DFT-r2SCAN gives Gd5 O12 Ru2 (space group C2/m) a volume of 13.6 Å³ per atom.
DFT-r2SCAN predicts that TiRu3O8 (space group Immm) has a volume of 10.6 Å³ per atom.
r2SCAN+U predicts that Ni3 O9 Sr4 (space group P321) (spin-paired calculation) has a volume of 12.5 Å³ per atom.
r2SCAN+rVV10 gives CuZnAuI4 (space group I-4) a volume of 32.0 Å³ per atom.
r2SCAN+rVV10 gives F1 Nb1 O1 (space group P6_3mc) a volume of 12.1 Å³ per atom.
r2SCAN+rVV10 predicts that Cs4 S3 Te3 (space group P2_1) has a volume of 38.2 Å³ per atom.
r2SCANh predicts that RhVO4 (space group P21) has a volume of 10.1 Å³ per atom.
DFT-r2SCAN gives Al1 B8 Mg2 Ti1 (space group Pmmm) a volume of 9.0 Å³ per atom.
HSEsol gives As2 Cd1 S1 Si1 Zn1 (space group Cmc2_1) a volume of 22.1 Å³ per atom.
DFT-HSE06 gives MnGe2O6 (space group P42/mnm) a volume of 9.2 Å³ per atom.
HSEsol predicts that B2O3 (boric oxide) (space group Pbcn) has a volume of 7.4 Å³ per atom. Experimentally, B2O3 (P3121) has a volume of 9.05 Å³/atom (diffraction).
r2SCAN+rVV10 gives BiAs (space group Pnma) a volume of 27.4 Å³ per atom.
r2SCAN+U predicts that Mg4 Ni1 O5 (space group I4/mmm) has a volume of 9.3 Å³ per atom.
DFT-r2SCAN gives Tc1 Zr8 (space group R-3) a volume of 22.1 Å³ per atom.
DFT-r2SCAN gives Zn2Pt2SnO8 (space group P43212) a volume of 12.0 Å³ per atom.
DFT-r2SCAN gives Al1 Lu3 O6 (space group Ia-3) a volume of 12.5 Å³ per atom.
DFT-PBEsol gives Ca1 La1 Te4 Y2 (space group P4/mmm) a volume of 29.9 Å³ per atom.
DFT-r2SCAN predicts that ThMnFe3P12 (space group R-3) has a volume of 14.1 Å³ per atom.
DFT-HSE06 predicts that ThWBeB3 (space group Pbam) has a volume of 11.9 Å³ per atom.
DFT-r2SCAN predicts that Re3CO (space group P-3m1) has a volume of 11.9 Å³ per atom.
r2SCAN+rVV10 gives PbSiF6 (lead fluosilicate) (space group C2/c) a volume of 12.0 Å³ per atom.
DFT-HSE06 predicts that N1 Nb1 O3 Zr1 (space group P2_1/c) has a volume of 11.1 Å³ per atom.
DFT-r2SCAN gives W2Si3O12 (space group P1) a volume of 14.6 Å³ per atom.
DFT-r2SCAN predicts that Rb1 Te2 Y1 (space group P6_3/mmc) has a volume of 37.6 Å³ per atom.
r2SCAN+rVV10 gives MgMoTeO6 (space group P21212) a volume of 12.9 Å³ per atom. Measurements on it find a volume of 13.12 Å³/atom (296 K, diffraction).
DFT-r2SCAN predicts that MnCoAl2 (space group P4/mmm) has a volume of 12.4 Å³ per atom.
r2SCAN+rVV10 predicts that Ag1 In1 (space group Pm-3m) has a volume of 20.2 Å³ per atom.
r2SCAN+rVV10 gives LiInAlGeSb (space group R3m) a volume of 24.3 Å³ per atom.
r2SCAN+rVV10 predicts that In17 N18 Sc1 (space group R3m) has a volume of 15.4 Å³ per atom.
DFT-r2SCAN gives Na1 O2 Ru1 (space group C2/m) a volume of 10.8 Å³ per atom. Experiment gives Na1 O2 Ru1 (R-3m) a volume of 10.84 Å³/atom (diffraction).
rev-vdW-DF2 gives Ba1 Bi3 Ca2 (space group P4/mmm) a volume of 32.6 Å³ per atom.
DFT-r2SCAN predicts that BaSrRuH6 (space group F-43m) has a volume of 13.3 Å³ per atom.